At the r²SCAN level, LaAuSn (P-6m2) shows a theoretical density of 9.40 g/cm³, a formation energy ΔEcp relative to the most competing phases of 50 meV/atom, a crystal binding energy relative to isolated atoms of 4.44 eV atom⁻¹ and a DOS(EF) of 0.74 per eV per atom. At the GGA-PBE level, LiYPtPb (F-43m) shows a theoretical density of 10.31 g/cm³, a formation energy ΔEcp relative to the most competing phases of 32 meV/atom, a crystal binding energy relative to isolated atoms of 4.31 eV atom⁻¹ and a DOS(EF) of 0.01 per eV per atom. According to r²SCAN, ZrTi8 (P6/mmm) has a theoretical density of 4.92 g/cm³, a formation energy ΔEcp relative to the most competing phases of 19 meV/atom, a crystal binding energy relative to isolated atoms of 4.78 eV atom⁻¹ and a DOS(EF) of 0.78 per eV per atom. At the r2SCAN+U level, MnI2 (I-42d) shows a maximal altermagnetic spin-splitting energy of 0.19 eV and an energy of the lowest non-altermagnetic order relative to the lowest altermagnetic order of 7.4 meV per magnetic atom. According to r2SCAN+rVV10, Tl3SbTeSe2 (P21) has an enthalpy of formation of -0.37 eV atom⁻¹. At the r²SCAN level, KLuTa2O7 (I-4m2) shows an enthalpy of formation of -3.19 eV atom⁻¹. According to r2SCAN+rVV10, CsRbCr2Br6 (P21) has a magnetic moment of 0.00 Bohr magnetons per atom. At the GGA-PBE level, LuPO4 (P6422) shows a V/N of 14.0 Å^3/atom. As measured, LuPO4 (I41/amd) has a volume of 11.40 Å³/atom (diffraction). According to r2SCAN+rVV10, CsSmMnSe3 (Cmcm) has a theoretical density of 5.10 g/cm³ and a formation energy ΔEcp relative to the most competing phases of -3 meV/atom. According to r2SCAN+U, ZrV2O7 (R-3m) has a V/N of 19.8 Å^3/atom. According to r²SCAN, Ga3VO7 (R3m) has a V/N of 11.9 Å^3/atom. According to r2SCAN+rVV10, PbO (Pmn21) has a theoretical density of 9.86 g/cm³ and a crystal binding energy relative to isolated atoms of 4.21 eV atom⁻¹. As measured, PbO (litharge, P4/nmm) has a density of 9.36 g/cm³. As measured, PbO (phase not stated) has a cohesive energy of 662 kJ/mol (heats of formation). At the r²SCAN level, MgNi2O4 (I41/amd) shows a V/N of 9.9 Å^3/atom. According to r²SCAN, PdAu2Bi3 (P6322) has a magnetic moment of 0.00 Bohr magnetons per atom. At the r²SCAN level, Ba9Ni (R3m) shows a magnetic moment of 0.01 Bohr magnetons per atom. According to r²SCAN, Ba2BiI (R-3m) has a calculated E_gap of 1.20 eV. According to GGA-PBEsol, Na3Co(BO3)2 (P-1) has a magnetic moment of 0.00 Bohr magnetons per atom. At the r2SCAN+rVV10 level, RbTl3S4 (P4/mcc) shows a bulk modulus of 30 GPa. At the r2SCANh level, Zn2TcO4 (Imma) shows a magnetic moment of 0.00 Bohr magnetons per atom. According to HSE, CsRuF3 (P4/mmm) has a calculated direct band gap of 2.81 eV and a theoretical density of 5.24 g/cm³. According to r²SCAN, ThNiAl (P-62m) has a magnetic moment of 0.00 Bohr magnetons per atom. According to r²SCAN, YFe2O4 (P2/c) has a theoretical density of 4.83 g/cm³, a formation energy ΔEcp relative to the most competing phases of 149 meV/atom and a crystal binding energy relative to isolated atoms of 5.82 eV atom⁻¹. According to HSE, CdPbPo2 (P212121) has a calculated E_gap of 0.85 eV. According to r²SCAN, Mn6ZnBi6 (P-62m) has a max. atomic moment of 4.15 μB, a magnetic polarization J of 0.92 T, a magnitude of the spin polarisation of the Fermi-level density of states of 4 % and an energy change from FM to the most stable non-FM ordering of 77 meV per magnetic atom. According to r²SCAN, Cs3OCl (R-3) has a theoretical density of 3.87 g/cm³, a formation energy ΔEcp relative to the most competing phases of 33 meV/atom and a crystal binding energy relative to isolated atoms of 2.79 eV atom⁻¹. At the r²SCAN level, Th3Sn (Pm-3m) shows an enthalpy of formation of -0.34 eV atom⁻¹. According to LDA against the same mixture, YPtIn (P-62m) (compare: mixture) has a ΔE_LDA vs. competing-phase mixture of -77 meV/atom. At the r²SCAN level, LiCaVO4 (Imma) shows a V/N of 12.1 Å^3/atom. According to r2SCAN+U, KMn3O6 (Cmcm) has a V/N of 14.2 Å^3/atom. At the r2SCAN+U+rVV10 level, Mn2BrCl3 (P21) shows a magnetic moment of 0.00 Bohr magnetons per atom. According to r²SCAN, Ti3W2O11Cl2 (P21) has a theoretical density of 4.70 g/cm³, a formation energy ΔEcp relative to the most competing phases of 32 meV/atom and a crystal binding energy relative to isolated atoms of 6.19 eV atom⁻¹. At the GGA-PBE level, Cu3Co4O12 (Im-3) shows a theoretical density of 5.72 g/cm³, a formation energy ΔEcp relative to the most competing phases of 89 meV/atom, a crystal binding energy relative to isolated atoms of 4.27 eV atom⁻¹ and a DOS(EF) of 0.70 per eV per atom.